compound, space group, case, theory, average volume per atom [Å^3/atom], experiment
CdZn3S3Se, #160, -, HSE06 hybrid DFT, 22.1, -
LiSn2I5, #5, +1% uniaxial strain along [100], r2SCAN meta-GGA, 40.4, -
LiZnNO4, #82, -, r²SCAN+rVV10, 10.2, -
Cu2CdSiSe2Te2, #42, -, r2SCAN meta-GGA, 25.1, -
L12 PtPd3, Pm-3m, -2% biaxial strain in the (001) plane, PET-OMat-S (machine-learned potential), 15.2, -
La6MoO12, #148, -, PET-MAD-S 1.6 (machine-learned potential), 15.9, -
LuZrTi4Co6, #139, -, r2SCAN meta-GGA, 14.5, -
GaAl4P2N3, C2, -, PET-OMAD-S (machine-learned potential), 13.8, -
Ti3TaNb2W3Al3, #44, -1% biaxial strain in the (001) plane, GGA-PBEsol, 16.0, -
BaMg, Pmma, -, vdW-DF3-opt2, 40.0, -
CoCu2Ni, C2/m, -, EAM (force field), 11.4, -
ZrSc2Al9, #164, -, GGA-PBEsol, 16.9, -
InAlSb2, R3m, -0.8% uniaxial strain along [11-20], PET-OMAD-S (machine-learned potential), 31.6, -
ordered Cd0.75Hg0.25Se, #160, -, GGA-PBEsol, 28.3, -
Sr2Ca2Mg2P2BiSb, #8, -, CAM-B3LYP+SOC, 29.1, -
Cd2Be4S3Se3, #156, -, GGA-PBEsol, 18.8, -
B4N2PAs, #156, -, PET-MAD-S 1.6 (machine-learned potential), 9.3, -
SiBr4, I-43m, -, rev-vdW-DF2, 39.1, "SiBr4 (P21/c): volume = 33.91 Å³/atom (147 K, diffraction)"
Li2CdCl2Br2, #65, -, MS1, 23.2, -
Cu2Ag5, #12, -, PET-OMat-S (machine-learned potential), 16.2, -
MgRh2In, #225, -, GGA-PBEsol, 15.4, -
ZnGeO3 ilmenite, -, -, PET-OMAD-S (machine-learned potential), 9.9, -
CsRb3Te2, P-4m2, -, HSE06 hybrid DFT, 54.3, -
InAl5AsSb5, #156, at 1.5 GPa, GGA-PBEsol, 28.2, -
Ta5Mo3, #25, -, optB86b-vdW, 16.9, -
InGa2AlAs4, #38, -, r²SCAN-L, 24.3, -
InB3N2Sb2, P-4m2, -, MS0, 14.3, -
MgRuPtAl, F-43m, -, PET-OMat-S (machine-learned potential), 14.5, -
NbPtSi, #186, -, HSE06 hybrid DFT, 15.3, NbPtSi (Pnma): volume = 15.00 Å³/atom (diffraction)
Sr3Sc2Au2O5Se2, #139, -, r2SCAN meta-GGA, 17.0, -
InAlS3, #12, -, HSE06+D3(BJ), 22.2, -
Pt2AgAu5, #139, -2% uniaxial strain along [110], TM, 16.5, -